PBE+D3(BJ) run on wurtzite AlN (P63mc), -4.5% biaxial strain in the (11-20) plane finished: volume = 9.9 Å^3/atom; vs lab value: unstrained AlN (P63mc): volume 10.43 Å³/atom (diffraction)
rVV10 run on ordered In₀.₅Ga₀.₅Se (R3m) finished: volume = 28.0 Å^3/atom
GFN1-xTB (tight binding) run on Co₃NiSi₈ (Cmmm) finished: volume = 13.9 Å^3/atom
r2SCAN run on ordered Ga₀.₅Al₀.₅N (R3m) finished: volume = 10.9 Å^3/atom
r2SCAN run on anhydrite (CaSO₄), +0.8% uniaxial deformation along [100] finished: volume = 12.8 Å^3/atom; vs lab value: unstrained CaSO4 (Cmcm): volume 12.73 Å³/atom (diffraction)
rVV10 run on WSnS4 (P-6m2) finished: volume = 20.8 Å^3/atom
PBEsol run on Ni2AsBr (P-6m2), at 15 GPa finished: volume = 13.9 Å^3/atom
PET-OMat-S (machine-learned potential) run on MnCo₇ (P4/mmm) finished: volume = 11.1 Å^3/atom